Crystal  Space group  System  Functional  Remark  Volume [Å³ per atom]  experiment
monoclinic InRb2CsBr4  #10  -  PET-OMat-S (machine-learned potential)  -  43.7  -
cubic Cd3CaO4  #221  -  DFT (LDA)  -  12.7  -
tetragonal CdPt5  #123  -  DFT-HSE06  -  15.7  -
monoclinic InK2Cl5  #5  -  DFT-r2SCAN  -  34.8  -
orthorhombic Zr6Se3S  #38  -  rVV10  -  21.9  -
tetragonal strontium magnesium fluoride  #88  -  DFT-PBEsol  -  14.0  SrMgF4 (P21): volume 13.20 Å³/atom (150 K, diffraction)
orthorhombic Au3Ru  #65  -  TPSS  -  16.5  -
MoWN  Pmmn  -  DFT-PBEsol  -  11.8  -
tetragonal IrCaN  #131  -  DFT-PBEsol  -  15.5  -
monoclinic Sn2Ge7Si  #8  -  MACE-MPA-0 (machine-learned potential)  -  25.1  -
cubic RhTi3  #225  -  DFT-PBEsol  not the ground state  15.0  -
trigonal CdSr2O3  #164  -  OFR2  -  15.5  -
tetragonal VLi2KO4  #121  -  DFT-r2SCAN  -  12.4  -
orthorhombic Al5W3  #47  -  DFT-PBEsol  -  15.0  -
A15 IrV3  -  biaxial ε_∥ = +1.2%, (111) plane  r2SCAN+D3(BJ)  -  13.4  unstrained IrV3 (Pm-3n): volume 13.70 Å³/atom (diffraction)
monoclinic Pd2ScMg2  #12  [001] axis strained uniaxially by +0.8%  HISS+SOC  doubtful: it relaxed to a cell whose proportions differ from the given one's by over 8%  17.8  -
monoclinic Sn6Si5Ge  #8  -  DFT-HSE06  -  27.2  -
tetragonal NiV  #129  -  r2SCAN+rVV10  -  11.7  -
cubic In7Au4Sb  #215  -  PET-OMAD-S (machine-learned potential)  -  23.6  -
Ti2CSi  P63/mmc  +1% biaxial strain in the (0001) plane  DFT-HSE06  -  12.8  -
monoclinic Ga2InScN4  #8  -  DFT-r2SCAN  -  10.9  -
tetragonal Nb2TaTiN4  #99  -  DFT-r2SCAN  -  10.4  -
anti-Ruddlesden–Popper Bi2Ca4O  -  -  DFT (LDA)  -  24.8  -
AcInS2  P21/m  -  DFT-PBEsol  -  25.0  -